Computed values

crystal & symmetry & functional & V/N [A^3/atom] & observed \\
\hline
V2Ru3Pt & I41/amd & DFT-r2SCAN & 13.7 & - \\
orthorhombic Ca₇Rh₂₀B₁₄ & Fmmm & DFT-r2SCAN & 13.2 & volume 13.16 Å³/atom (diffraction) \\
monoclinic La₂Y₂Ru & C2/m & DFT-r2SCAN & 32.2 & - \\
triclinic Ag₆AmF₁₂ & P1̄ & DFT-r2SCAN & 15.8 & - \\
hexagonal Ra₃MnN₃ & P6₃/m & r2SCAN+rVV10 & 24.3 & - \\
monoclinic CrVO₄ & C2/m & r2SCAN+U & 11.3 & CrVO4 (Cmcm): volume 11.38 Å³/atom (diffraction) \\
Sn2Se3S & Pm & r2SCAN+rVV10 & 25.5 & - \\
Ba7Sr5 & C2/m & DFT-r2SCAN & 60.7 & - \\
RaCaFe4O8 & P-31m & r2SCAN+U & 14.2 & - \\
rhombohedral K₈HI₄Cl₃ & R3̄m & r2SCAN+rVV10 & 35.6 & - \\
monoclinic PbVO₂(PO₄) & P2₁/c & DFT-r2SCAN & 12.9 & volume 12.87 Å³/atom (diffraction) \\
tetragonal Ti₂Fe & I4/mmm & DFT-r2SCAN & 14.4 & - \\